First-principles data

SrCu2O2 (I41/amd) by HSE06 => calculated largest gap near E_F 3.259 eV, calculated energy gap between occupied and unoccupied states 3.259 eV; vs experiment: band gap 3.2 eV (p-type)
CoHf6P2 (P31m), molybdenum substitutional on hafnium (14-fold site), sublattice concentration 1/18 by r2SCAN => energy of substitution 0.4 eV
SnCdYb(10-10) surface (P-62m), d_slab = 19.4 Å by r2SCAN => average nearest-neighbor distance 3.017 Å, slab thickness d between the centres of the outermost atoms 18.47 Å, shortest interatomic distance d_min 2.894 Å
PtTa2 (I4/mcm) by r2SCAN => volume per atom 18 Å³ per atom
Pt3TeS3Se2 (P3m1) by HSEsol => DOS within ~0.4 eV of E_F 0.116 states/eV per atom
ZnSn2PbS4 (P1), gallium substitutional on zinc, sublattice concentration 1/4 by HSE06 (remark: doubtful: it includes the strain energy of another functional's geometry) => energy of substitution 1.0 eV
Pt4S5Te3 (Pm), sheet, 1-layer slab by HSE06+D3(BJ) => calculated band gap E_g 1.2 eV
Fe3Sn (P63/mmc) by PBEsol => DOS within ~0.2 eV of E_F 0.643 states/eV per atom, spin polarisation near the Fermi level -8.06 %, largest local spin magnetic moment μ_spin 2.240 Bohr magnetons; vs experiment: ordered moment 2.2 μB (for Fe, saturation magnetisation)
MnMoAs(110) surface (F-43m), d_slab = 9.9 Å by PBEsol+DMFT => largest persistent d-electron local moment in the paramagnet 2.786 Bohr magnetons, max. instantaneous d moment 3.227 Bohr magnetons
WHfMn2O8 (Cmmm), fluorine substitutional on oxygen (next to 2 Mn and 1 W), sublattice concentration 1/16 by PBEsol (remark: not the ground state) => energy of substitution -0.7 eV
Sr5As3 (P63/mcm), Zr substituting for Sr (14-fold site), 1 in 30 by r2SCAN => a-axis length 8.949 Å, unit-cell parameter c 7.295 Å, ⟨d⟩ from the doped site to its 14 NNs 3.432 Å, relative variation of the volume per atom -1.373 %
BiYO3 (R3c), antimony substitutional on bismuth, sublattice concentration 1/6 by MACE-MPA-0 (machine-learned potential) => energy of substitution 0.1 eV
Cu3Co(010) surface (C2/m), d_slab = 6.1 Å by HISS (remark: doubtful: it includes the strain energy of another functional's geometry) => surface energy σ 1.1 J m⁻²
ZnCd2MgO4 (P2/m) by HSE06 => calculated largest gap near E_F 1.936 eV, calculated energy gap between occupied and unoccupied states 1.936 eV
YGe2TaO8 (I-4), neutral oxygen-site vacancy (site 1 of 2), 24-atom host supercell, chemical potentials taken from the elemental phases by mBEEF (remark: doubtful: it includes the strain energy of another functional's geometry) => ΔE_f 3.9 eV
high-pressure δ-V2O5, nitrogen substitutional on oxygen (site 1 of 3), 5% N-doped by PBEsol => total spin moment per cell 1 Bohr magnetons, largest local spin magnetic moment μ_spin 0.540 Bohr magnetons
Pt2Mg5Ba (Immm) by HSE12s => DOS within ~0.2 eV of E_F 0.472 states/eV per atom
AgLaMg2 (F-43m), gold substitutional on magnesium (next to 4 Ag and 4 Mg), sublattice concentration 1/16 by HSE06 => energy of substitution -0.2 eV
Cd6MgTe7 (Cm), gallium substitutional on cadmium (site 3 of 3), sublattice concentration 1/12 by HSE06 => energy of substitution 1.3 eV
AlLa2Si(100) surface (P2_1/m), d_slab = 17.5 Å by OFR2 (remark: doubtful: it includes the strain energy of another functional's geometry) => surface energy σ 1.1 J m⁻²
Ti8AlC4 (C2/m), neutral C interstitial, 26-atom cell, from the pure elements by HSE06 (remark: doubtful: it includes the strain energy of another functional's geometry) => ΔE_f -0.8 eV
NiI3 (R-3) by LDA (remark: doubtful: it includes the strain energy of another functional's geometry) => formation energy from the elements -0.4 eV atom⁻¹
Al6IrLa (P4/mmm) by HISS => DOS within ~0.4 eV of E_F 0.254 states/eV per atom
Mn2NbHf (Fm-3m) by PBEsol => calculated band gap E_g 0.0 eV
Cd2Ag3CuGe2Se4Te4 (P1) by HSE06 => formation energy from the elements -0.3 eV atom⁻¹
wurtzite GaAs (P6_3mc), rhodium substitutional on gallium, sublattice concentration 1/24 by PBEsol => energy of substitution 1.6 eV
SrAs2Se3S (P1) by TM => electron effective mass 0.28 m0
Al2Ga5Sb7 (R3m) by HSE06 => calculated largest gap near E_F 0.941 eV, calculated energy gap between occupied and unoccupied states 0.941 eV
Cu4TlIn3Te8 (C2) by HSE06 => calculated band gap E_g 0.5 eV
Al5Cu3Ir2 (C2/m) by HSE06 => DOS within ~0.4 eV of E_F 0.253 states/eV per atom
SnPb2S3 (Immm) by HSE06 => calculated band gap E_g 0.4 eV
InCdAsS (R3m) by EV93 => m_h* (harmonic average over directions) 0.157 m0